Simulation summary

According to r2SCAN meta-GGA, PrFeGe3 (I4mm) has a formation energy from the elements of -0.40 eV per atom.
At the r2SCAN meta-GGA level, pyrochlore Ca2Ir2O7 shows a mass per unit volume of 7.24 g/cm³, an E_compound − E_competing phases of -13 meV per atom, a cohesive energy of 5.28 eV per atom and a DOS(EF) of 0.44 per eV per atom.
According to r²SCAN+rVV10, AuIn16Ge16Te47 (Cm) has a B0 of 26 GPa.
At the HSE06 hybrid DFT level, titanium rhodium arsenide (TiRhAs) (Pnma) shows a calculated electronic band gap of 0.00 eV.
In the lab, ZnO (F-43m) shows a band gap of 3.27 eV (zinc blende). At the r2SCAN meta-GGA level, B3 ZnO shows a calculated electronic band gap of 1.10 eV.
According to the study of a defect (r²SCAN, against HSE06's band edges), Ag incorporated on the Zn sublattice (Ag_Zn) in ZnH2C4O4 (C2/c) has an E_form (mid-gap Fermi level, growth conditions favoring the defect) of 2.25 eV.
According to r²SCAN+rVV10, scandium rhodium telluride (Sc6RhTe2) (P-62m) has a mass per unit volume of 5.31 g/cm³, an E_compound − E_competing phases of -2 meV per atom, a cohesive energy of 4.89 eV per atom and a DOS(EF) of 0.91 per eV per atom.
According to DFT (PBEsol), HfNi4As2 (P42/mnm) (compare: elements) has a PBEsol equilibrium volume of 12.85 A^3/atom, an energy of formation ΔEf (GGA-PBEsol) of -0.553 eV per atom and a highest PBEsol on-site magnetic moment of 0.00 μ_B.
According to r2SCAN meta-GGA, nickel iridium indium carbide (Ni4Ir2In2C) (P4/mmm) has a net magnetic moment μ of 0.00 μ_B/atom.
At the DFT (PBEsol) level, the (110) surface of Ti3Cd3O (Fd-3m) shows a γ_surf of 1.15 J/m^2.
According to r2SCAN meta-GGA, intermetallic ScMn2Al5 (I4/mmm) has a surface energy for the energetically favored orientation and termination of 1.48 J/m^2 and a work function Φ for the most stable facet and termination of 3.70 eV.
At the r2SCAN meta-GGA level, CaRhH2 (P4/mmm) shows a formation energy from the elements of -0.62 eV per atom.
According to r²SCAN0, silver bismuth chromium fluoride (Ag8Bi7CrF32) (C2/m) has a formation energy from the elements of -2.20 eV per atom.
At the r2SCAN meta-GGA level, intermetallic CaZn (Cmcm) shows a cell volume per atom of 26.1 A^3/atom.
According to r2SCAN meta-GGA, the (001) surface of CuFeSe2 (P-42m) has an IP of 5.17 eV.
According to r2SCAN meta-GGA, scandium titanium nitride (ScTi4N5) (C2/m) has a formation energy from the elements of -1.99 eV per atom.
At the RPBE level, intermetallic BaPd2Zn2 (103) (I4/mmm) shows an adsorption energy of atomic hydrogen at the GGA-RPBE level of -0.31 eV.
According to r²SCAN+rVV10, the (211) surface of sodium osmium oxide (Na3Os4O12) (Im-3) has a γ_surf of 1.46 J/m^2.
At the r2SCAN meta-GGA level, LaCuGa2 (Cmcm) shows a net magnetic moment μ of 0.00 μ_B/atom.
According to r²SCAN+rVV10, intermetallic BaNi2Sn2 (C2/m) has a cell volume per atom of 22.8 A^3/atom.
At the r²SCAN+rVV10 level, AgAlTeS (Cc) shows a smallest principal effective mass of holes of 0.34 m_0, a hole effective mass in the heaviest direction of 1.57 m_0, an abs(Ev↑ − Ev↓) of 0.00 eV and an energy separation to the next band at the valence band maximum of 0.42 eV.
According to r2SCAN meta-GGA, silver gallium sulfide (AgGa5S8) (F-43m) has a net magnetic moment μ of 0.00 μ_B/atom.
At the r2SCAN meta-GGA level, HfTa2C3 (Immm) shows a calculated electronic band gap of 0.00 eV.
According to r2SCAN meta-GGA, scandium selenide (Sc2Se) (Pnma) (remark: the magnetic order is undecided) has a net magnetic moment μ of 0.09 μ_B/atom.
In the lab, CsCdBr3 (P63/mmc) shows a shear modulus of 7.7 GPa (G66, approximate). According to r²SCAN+rVV10, cesium cadmium bromide (CsCdBr3) (Pnma) has a modulus of rigidity of 9 GPa and a Young's modulus of 24 GPa.
At the r2SCAN meta-GGA level, ordered Zr0.8Ti0.2N (C2/m) shows a mass per unit volume of 6.92 g/cm³, an E_compound − E_competing phases of 47 meV per atom, a cohesive energy of 7.03 eV per atom and a DOS(EF) of 0.37 per eV per atom.
At the r2SCAN meta-GGA level, the (11-1) surface of Na2Zn(PO4)(OH) (P2_1/c) shows a γ_surf of 0.56 J/m^2.
At the the study of a defect (r²SCAN+rVV10, against HSE06's band edges) level, H at an interstitial site (H_i) in indium telluride (In7Te10) (R32) shows an E_form (mid-gap Fermi level, growth conditions favoring the defect) of 1.30 eV.
According to r2SCAN meta-GGA, Ne at an interstitial site (Ne_i) in intermetallic ZrNbAl6 (P4/mmm) (remark: with the framework broken) has a single-atom neon binding energy in the host of -5.72 eV.
At the r2SCAN meta-GGA level, the (132) surface of tantalum niobium iridium carbide (Ta7Nb8IrC16) (P-1) shows a vacuum work function of 3.80 eV.
At the HSE06 hybrid DFT level, rubidium lithium yttrium fluoride (Rb2LiYF6) (Fm-3m) shows a calculated Eg (direct) of 9.35 eV and a calculated SOC-corrected band gap of 9.34 eV.
As measured, SrZn2Sb2 (P-3m1) has a volume of 27.06 Å³/atom (diffraction). At the r2SCAN meta-GGA level, strontium zinc antimonide (SrZn2Sb2) (P-3m1) shows a cell volume per atom of 27.2 A^3/atom.